Simulation summary

crystal & symmetry & case & functional & remark & result & observed \\
\hline
NaNbO$_3$ & R3m, rhombohedral & +2.4% biaxial strain in the (0001) plane & r2SCAN+rVV10 & - & average volume per atom 13 Å^3/atom & unstrained NaNbO3 (Pbcm): volume 11.89 Å³/atom (diffraction) \\
Pb$_3$Sc$_2$O$_5$F$_2$ & I4/mmm, tetragonal & - & SevenNet-l3i5 (machine-learned potential) & - & wavenumber of the lowest-lying optical phonon at the Brillouin zone centre (negative if imaginary) -96.48 1/cm & - \\
YSc$_2$Ga$_3$N$_6$ & P3m1, trigonal & at 3 GPa & PBEsol & - & hole conductivity effective mass (directional harmonic mean) 0.625 mₑ & - \\
face-centered cubic Co & - & - & PBE & - & bulk modulus 220 GPa & bulk modulus 187 GPa (fcc) \\
VNbSiN & R3m, rhombohedral & at 4.5 GPa & r²SCAN & - & relative volume variation -2.281 % & - \\
Y$_2$CoZn$_4$Pb$_4$ & Pmm2, orthorhombic & -1% biaxial strain in the (010) plane & PBE & - & a 4.393 Å; cell parameter along the b axis 4.593 Å; unit cell dimension c 12.08 Å; ρ 9.042 g/cc; avg. NN distance r$_{NN}$ 2.876 Å; shortest Pb–X distance (X in the first shell) 2.722 Å & - \\
NiAs-type TiAs & P63/mmc & +1.6% biaxial strain in the (0001) plane & PBEsol & - & a 3.670 Å; unit cell dimension c 5.974 Å; ρ 5.853 g/cc; avg. NN distance r$_{NN}$ 2.592 Å; shortest As–X distance (X in the first shell) 2.592 Å; largest As–ligand distance in the first coordination shell 2.592 Å & unstrained TiAs (β, NiAs type, P63/mmc): a = 3.64, c = 6.15 Å \\
TiTa3NbC5 & R3m & +0.75% biaxial strain in the (10-10) plane & PBE & - & calculated electronic band gap 0.0 eV & - \\
Pb$_3$CdTe$_4$ & Imma, orthorhombic & -2.4% biaxial strain in the (100) plane, other dimensions held & PET-OMAD-S (machine-learned potential) & - & total energy per atom referenced to zero strain 15.30 meV atom⁻¹; mean in-plane normal stress in the tension-positive convention -3.463 GPa & - \\
MgZnSe$_2$ & R$\bar{3}$m, rhombohedral & - & PBE & doubtful: the cell is unstable against strain in DFT & Young's modulus (Voigt–Reuss–Hill average) 43.69 GPa & - \\
Ga$_2$AlAs$_3$ & Imm2, orthorhombic & +4.5% biaxial strain in the (001) plane & LDA & doubtful: the gap is so narrow that the bands may be crossed or inverted & calculated smallest direct gap 0.073 eV & - \\
W$_6$Mn$_6$B & Fd$\bar{3}$m, cubic & - & PBE & - & net spin moment 0.2 μ_B/atom & - \\
RhCo & Pm, monoclinic & - & PBE & - & density of states within about 0.2 eV of the Fermi energy 1.315 states/eV per atom; spin polarization P close to the Fermi level -17.97 %; highest spin moment of any atom 1.845 μ_B & - \\
Ga$_3$AlP$_4$ & P3m1, trigonal & +2% uniaxial strain along [0001], other dimensions held & rSCAN & - & calculated smallest direct gap 1.946 eV & - \\
rock-salt ZnO & Fm$\bar{3}$m, cubic & +3% shear strain between [110] and [001] & PBE+D3(BJ) & - & total energy per atom referenced to zero strain 2.305 meV atom⁻¹; σ$_{shear}$ 2.500 GPa & - \\
ZrGeSi$_4$N$_8$ & Pm, monoclinic & - & GFN1-xTB (tight binding) & - & calculated electronic band gap 1.8 eV & - \\